Within r2SCAN, Mg substituting for Ag (next to 10 Ag and 2 Sn) in Ag5Sn [R32] (1 in 20) (remark: doubtful) is found to have an energy of substitution of -0.47 eV.
Within r2SCAN, a vanadium-for-tin substitution in NiAs-type CuSn (1 in 16) is found to have an energy of substitution of 1.28 eV.
A (0 0 1) slab of PPdSc [Pnma, #62] (14.9 Å film) was studied in BLYP (remark: doubtful: it includes the strain energy of another functional's geometry), where its specific surface energy equals 1.28 J m⁻².
Within PBEsol, Se substituting for O (site 8 of 9) in CaGeO3 wollastonite [P-1] (1 in 18) is found to have an energy of substitution of 3.65 eV.
Within r2SCAN, a neutral Ti-on-Zr antisite in ZrTi4Fe5 [P4/mmm] (40-atom cell) (remark: doubtful: the result may have an error that comes from the set-up or the analysis) is found to have a mean outward displacement of first-shell atoms from the defect site of -0.038 Å.
A two-dimensional crystal of GeP [R-3m, #166] (1 layer) was studied in r2SCAN+D3(BJ), where its ΔE_f equals 0.05 eV atom⁻¹.
Within mBEEF, S3SeSnW [Imm2, #44] is found to have an electronic density of states near the Fermi level (within about 0.4 eV) of 0.317 states/eV per atom.
A (001)-oriented slab of GeMnY (about 14 Å thick (on the ordered crystal's own axes)) was studied in HSE06, where its net magnetic moment μ equals 1.23 μB/atom.
Rb2YScSe4 [P2/m] was studied in sX-LDA, where its computed largest energy gap near the Fermi level equals 2.223 eV and its computed energy gap between occupied and unoccupied states equals 2.223 eV.
Within PET-OMAD-S (machine-learned potential), AlMgScY [F-43m, #216] (remark: without LO-TO splitting) is found to have a highest-frequency Γ mode without LO–TO splitting of 257 cm^-1.
A (1 0 0) slab of Au2Zn3 [Fdd2, #43] (9.2 Å film) was studied in PBEsol, where its WF equals 4.77 eV.
Within SOGGA, La2NiO4 [Cmce] (remark: doubtful: the moment doesn't fit the electron count, so bands are partly filled on this k-mesh) is found to have a largest single-site spin moment (m_max) of 1.043 μB. Measurements on La2NiO4 (Cmce) find an ordered moment of 1.7 μB (for Ni, roughly, by neutron diffraction).